{"compound": "orthorhombic RhSi", "space_group": "Pnma, #62", "system": "hydrogen trapped by the rhodium vacancy, H coordination: 1 Rh + 1 Si, incl. E_f of the Rh vacancy, μ_H from H2(g), μ_Rh from elemental Rh", "method": "RPBE on rescaled r²SCAN geometries", "remark": "not checked against measurements", "energy of solution ΔE_sol (ZPE not included) [eV]": 3.04, "energy of dissolution (r2SCAN ZPVE included) [eV]": 3.10}
{"compound": "wurtzite AlN with 4.17% Y on the cation sublattice", "system": "σ = 0, monodomain, single SQS configuration, Al46Y2N48", "method": "DFT-HSE06", "remark": "not checked against measurements", "piezoelectric tensor component e33 [C/m²]": 1.62, "piezoelectric tensor component e31 [C/m²]": -0.63, "piezoelectric tensor component e15 [C/m²]": -0.35, "effective e31 of a clamped film [C/m²]": -1.16}
{"compound": "InP", "space_group": "F-43m", "system": "Ca on In's site at the intrinsic stacking fault on (111), charge -1", "method": "PBEsol on rescaled r²SCAN geometries (VASP)", "remark": "not checked against measurements; uncertain by about 0.005 eV from the potential step across the fault", "dopant segregation energy at the site closest to the fault plane, taken from the side of the polar fault with the lower dopant energy, negative values meaning segregation is favored [eV]": -0.060}
{"compound": "clean Mo(110) surface", "system": "C atom (bonded to 3 H and Si; one of 3 alike) of intact adsorbed SiMe3(NMe2), adsorption density 0.89 nm⁻²", "method": "r²SCAN ΔSCF on r²SCAN+rVV10 geometries", "remark": "its lab check passed, but had no case like this; at best metastable, as a reacted form is lower", "C 1s binding energy (referenced to the Fermi level, calibrated to one measured line) [eV]": 284.42}
{"compound": "Si-I", "system": "substitutional Au impurity (AuSi), charge +1, spin 1, about Cs symmetry, nucleus: Si with 4 Si at 2.34 to 2.36 Å, 3.88 Å from the atom with the most spin, mean of 2 alike", "method": "DD-PBE0 on HSE06 geometries", "remark": "the ground state is unsure; the isotropic part lacks core polarization", "isotropic hyperfine constant a(²⁹Si) [MHz]": -4.56, "²⁹Si anisotropic hyperfine parameter b (with A∥ = a + 2b) [MHz]": -1.99}
{"compound": "dissociation of SeHF⁻ into SeH and F⁻ in the gas phase", "method": "ωB97M-V//ωB97X-D3(BJ)", "remark": "not checked against measurements", "dissociation energy at 0 K [eV]": 1.04}
{"compound": "amorphous In-Ga-O with In:Ga = 3:1", "system": "O atom (bonded to 3 In; to 4 In without the defect; 3.36 Å from the defect) at interstitial H (charge +1; as a hydroxyl; nearest metals In at 2.5 Å, In at 2.7 Å, In at 2.7 Å, Ga at 2.8 Å and Ga at 2.9 Å)", "method": "DFT-r2SCAN", "remark": "such values missed their lab check; a learned potential made the glass; includes a lasting rearrangement of the glass", "¹⁷O quadrupole coupling constant (C_Q) [MHz]": 7.24, "electric-field-gradient (EFG) asymmetry η": 0.21}
{"compound": "gas-phase reaction CF2CCHC(CF2)OH → CF2CCC(CF2)OH + H", "method": "a collision-limit estimate on CCSD(T)//PBE0-D3(BJ) with Lindemann falloff", "remark": "not checked against measurements", "log10 of an upper bound on the rate constant in s⁻¹ at 300 °C, in 100 Pa of N2": -17.2}
{"compound": "hydroxylated (-111) facet of m-HfO2 bearing 2.3 terminal and 2.3 bridging OH groups plus 2.3 adsorbed H2O per nm²", "system": "surface Hf atom (bonded to 6 O, and to O of the adsorbate; 1.9 Å below the adsorbate-free surface's top heavy atom) beside reacted acetic acid (split into C2H3O2 (on Hf) and H (on O)), adsorption density 0.76 nm⁻²", "method": "HSE06 ΔSCF on r²SCAN+rVV10 geometries", "remark": "its lab check passed, but had no case like this; other products may be lower; less sure for a transition metal in a compound", "Hf 4f7/2 CLS relative to the substrate component [eV]": 0.20}
{"compound": "polar orthorhombic (Pca21) HfO2 with La on 12.5% of the cation sites and F on 6.25% of the anion sites", "system": "stress-free, one quasi-random Hf28La4O60F4 cell", "method": "DFT-PBEsol", "remark": "not checked against measurements", "calculated electronic band gap (counting any defect levels) [eV]": 4.2}
{"compound": "amorphous Ga-Zn-O with Ga:Zn = 1:5", "system": "O atom (bonded to 4 Zn; 3.00 Å from the defect) at an O vacancy (charge 0; the missing O was bonded to 4 Zn; nearest metals Zn at 1.5 Å, Zn at 1.7 Å, Zn at 2.0 Å, Zn at 2.1 Å and Zn at 2.8 Å)", "method": "DFT-r2SCAN", "remark": "not checked against measurements; a learned potential made the glass; with the core hole its sign may differ", "O 1s XPS binding energy shift (initial-state approximation) referenced to the mean of all O sites in the defect-free film [eV]": 0.09, "O 1s BE shift (initial state only, same atom, defective minus pristine) [eV]": 0.13}
{"compound": "interstitial O in amorphous In2O3", "system": "charge 0, as a peroxide ion, with O bonded to In at 2.15 Å, In at 2.40 Å, and O bonded to In at 2.20 Å, In at 2.23 Å, In at 2.26 Å", "method": "DFT-r2SCAN", "remark": "a learned potential made the glass", "internuclear separation of the bonded O–O pair [angstrom]": 1.484, "highest harmonic wavenumber of the defect with the host atoms frozen [cm-1]": 842, "average Bader effective charge of the O in question [e]": -0.72}
{"compound": "methyl-terminated OSG (SiCOH) with Me/Si = 1.0 (Si22C22O33H66 cell)", "system": "one Xe atom, at the migration bottleneck of one glass model, centred 1.53 Å from the nearest atom before gas insertion, tightest contact 2.87 Å from guest Xe to host H", "method": "r²SCAN on r²SCAN+rVV10 geometries", "remark": "not checked against measurements; the glass is a bond-switching model; what the saddle joins is unconfirmed; one of the path's saddles is unconfirmed, so the barrier may be too low; a lower path may be missing; the top is approximate, as no saddle converged", "gas permeation barrier, taken as the maximum insertion energy along the easiest path through the glass with respect to the free gas [eV]": 0.73, "diffusion energy barrier ΔE_diff (top of the easiest pathway through the glass, with the lowest-energy site as zero) [eV]": 0.57}
{"compound": "bare (0001) surface of α-Al2O3", "system": "C atom (bonded to 3 H and C) of intact adsorbed EtCOOH, adsorption density 0.73 nm⁻²", "method": "r²SCAN ΔSCF on r²SCAN+rVV10 geometries", "remark": "not checked against measurements; at best metastable, as a reacted form is lower", "core-level C 1s binding-energy shift (relative to C bonded to 3 H and C in gaseous EtCOOH) [eV]": -0.10, "initial-state part of the C 1s shift (relative to C bonded to 3 H and C in gaseous EtCOOH) [eV]": 1.03, "final-state (screening) part of the C 1s shift (relative to C bonded to 3 H and C in gaseous EtCOOH) [eV]": -1.13}
{"compound": "the gas-phase reaction Al(NHtBu)3 → Al(NHtBu)2 + NHtBu", "method": "CCSD(T)//PBE0-D3(BJ)", "remark": "not checked against measurements", "ΔH_diss(298 K) of the bond [kJ/mol]": 413.2}
{"compound": "lone iridium adatom on suspended monolayer 1H-MoSe2 with one oxygen dopant replacing an Se atom of the upper face", "method": "r²SCAN+rVV10", "remark": "not checked against measurements", "trans-sheet penetration energy barrier measured from the deepest adsorption or binding site [eV]": 1.60}
{"compound": "clean Ru(0001) surface", "system": "Cl atom (bonded to 3 Ru of the surface) of reacted SiMe2Cl2 (split into C2H6ClSi (on Ru) and Cl (on Ru)), adsorption density 0.99 nm⁻²", "method": "RPBE ΔSCF on r²SCAN+rVV10 geometries", "remark": "its lab check passed, but had no case like this; other products may be lower", "Cl 2p3/2 binding energy (referenced to the Fermi level, calibrated to one measured line) [eV]": 198.96}
{"compound": "amorphous Al2O3 on an amorphous InGaZn4O7 substrate", "system": "Al atom (bonded to 4 O at 1.77 to 1.89 Å; 1.3 Å from the defect's centre; 2.1 Å into the amorphous Al2O3 from the interface) at an O vacancy with added 2 H (charge +2; 1.4 Å into the amorphous Al2O3 from the interface) in a stack", "method": "PBEsol ΔSCF on HSE06 geometries", "remark": "atoms' shifts narrowly missed their lab check; one small model of the interface; includes a wider rearrangement of the stack; the frozen core made Al's shifts 12% off in test molecules", "Al 2p core-level shift relative to the same atom in the defect-free structure [eV]": 1.02, "initial-state contribution to the Al 2p core-level shift relative to the same atom without the defect [eV]": 1.03, "final-state relaxation contribution to the Al 2p BE shift vs. the same atom with no defect [eV]": -0.01}
{"compound": "gas-phase reaction e + Sn(OH)2 → OH⁺ + Sn(OH) + 2e", "method": "PBE0-D3(BJ)//ωB97X-D3(BJ)", "remark": "not checked against measurements", "0 K thermochemical threshold energy [eV]": 16.93}
{"compound": "F on O's site in amorphous Ga-Zn oxide (Ga:Zn = 5:1)", "system": "at an O site originally bonded to Ga at 1.84 Å, Ga at 1.92 Å, Ga at 1.96 Å", "method": "DFT-r2SCAN", "remark": "a learned potential made the glass; not checked against measurements; one site in one model", "energy change on filling the oxygen vacancy from ½F2 (charge 0 before and +1 after, Fermi level at the conduction band edge, negative if favourable) [eV]": -4.72, "energy change on filling the oxygen vacancy from ½F2 (charge +2 before and +1 after, Fermi level at the conduction band edge, negative if favourable) [eV]": -4.52}
{"compound": "gaseous GeH2(PH3)", "method": "PBE0-D3(BJ)", "r(Ge-H) between the central atom and the ligand [angstrom]": 1.590, "r(Ge-P) between the central atom and the ligand [angstrom]": 2.403, "intrinsic atomic orbital charge on the central Ge [e]": -0.15, "atoms-in-molecules (AIM) charge of the central Ge atom [e]": 0.66}
{"compound": "Rb2Hg7", "space_group": "P-3m1", "system": "r2SCAN structure", "method": "LAK", "product of bulk resistivity and electron mean free path for current along a, with constant mean free path [×10⁻¹⁶ Ω m²]": 33.0, "ρ₀λ product along c (constant mean free path approximation) [×10⁻¹⁶ Ω m²]": 29.4, "resistivity times electron mean free path (same λ for all states, from the directional mean of the conductivity) [×10⁻¹⁶ Ω m²]": 31.7}
{"compound": "cubic Ca3Pb", "space_group": "Pm-3m, #221", "method": "DFT-r2SCAN", "remark": "the lattice has imaginary phonons at 295 K in one or more functionals", "a-axis length [angstrom]": 5.041}
{"compound": "amorphous Si3N4 with 4.3 NH2 and 4.3 NH per nm²", "system": "reaction Mo(C6H6)2 → Mo(C6H6)* + C6H6, 1.16 nm² cell, gas at 10 Pa", "method": "transition-state theory on r²SCAN+rVV10", "remark": "not checked against measurements; its edge-sharing tetrahedra may be unusually reactive; one patch of a glass that a learned potential made; the slab has a lower form", "activation energy from the local Arrhenius slope for gaseous product desorption at 250 °C [eV]": 0.41, "log10 A (s⁻¹) for desorption of the gaseous product at 250 °C": 15.3, "log10 of the desorption rate constant of the gaseous product in s⁻¹ at 250 °C": 11.3}
{"compound": "gas-phase GeH2I fragmenting into GeHI and atomic hydrogen", "method": "CCSD(T)//ωB97X-D3(BJ)", "remark": "not checked against measurements", "BDE(0 K) [eV]": 1.95}
{"compound": "vacuum-separated Hf0.5Zr0.5O2 (001) slab containing 8 cation planes and constructed from the non-centrosymmetric orthorhombic structure (space group Pca2_1)", "system": "P ∥ c, alt. Hf/Zr planes, 1×2 cell, 1 O²⁻ per 53 Å² relocated from (−) face to (+) face", "method": "r²SCAN+rVV10", "remark": "not checked against measurements", "(d_7,8 − d_bulk)/d_bulk for cation planes numbered from the +P face [%]": 0.8}
{"compound": "CH2C adsorbed on the Ir(111) surface precovered with 3.9 × 10^14 O atoms/cm²", "system": "supercell area of 1.03 nm²", "method": "rev-vdW-DF2", "total net Bader charge summed over the adsorbate atoms [e]": -0.28, "ΔΦ_ads [eV]": -0.39, "maximum harmonic vibrational wavenumber of the adsorbate [cm-1]": 3095}
{"compound": "gas-phase reaction Rh(MeCp)(chd) → Rh(MeCp) + chd", "system": "chd: 1,3-cyclohexadiene", "method": "r²SCAN-D4//PBE0-D3(BJ)", "remark": "not checked against measurements", "reaction enthalpy at 298 K [kJ/mol]": 354.2}
{"compound": "amorphous WO3 with 4.1 OH per nm² (a model of tungsten's native oxide)", "system": "reaction O-H* + Ru(tmm)(CO)3 → O-Ru(CO)3(tmm·H)* (Ru(tmm)(CO)3 = tricarbonyl(trimethylenemethane)ruthenium), 1.46 nm² cell, gas at 10 Pa", "method": "transition-state theory on optB88-vdW//r²SCAN+rVV10", "remark": "r2SCAN+rVV10 missed its lab check on sticking probabilities; one patch of a glass that a learned potential made", "activation energy for reaction out of the adsorbed state from the Arrhenius equation at 250 °C [eV]": 0.86, "lg(k/s⁻¹) for the reaction starting from the adsorbed state, 250 °C": 4.3, "log kb (base 10, backward reaction, s⁻¹) at 250 °C": 1.9, "log10(forward TOF / s⁻¹) at 250 °C, without the back reaction": -1.6}
{"compound": "gaseous GaH3(CO)", "system": "name: carbonyltrihydridogallium", "method": "CCSD(T)//ωB97X-D3(BJ)", "remark": "not checked against measurements", "VIE [eV]": 10.82, "adiabatic ionization energy [eV]": 9.85, "adiabatic electron affinity EA_ad [eV]": 0.47, "first VDE of the corresponding monoanion [eV]": 1.36}
{"compound": "Rh–F bond scission in RhF* to give Rh* and F* on I-modified Rh(111) (4.0 I adatoms per nm²)", "system": "supercell area of 1.01 nm²", "method": "rev-vdW-DF2", "remark": "the saddle has no imaginary mode on a rigid slab", "rhodium-fluorine distance in the activated complex (bond being broken) [angstrom]": 2.65, "Bader charge on the adsorbate in the transition state (net) [e]": -0.54, "ZPVE correction to the forward barrier height [eV]": -0.01}
{"compound": "hexagonal Ti3SiC2", "space_group": "P6_3/mmc, #194", "method": "DFT-r2SCAN", "a-axis length [angstrom]": 3.067, "unit-cell parameter c [angstrom]": 17.681, "formation energy (against diamond) [eV/atom]": -1.0, "experiment": "a = 3.065, c = 17.67 Å (powder, XRD)"}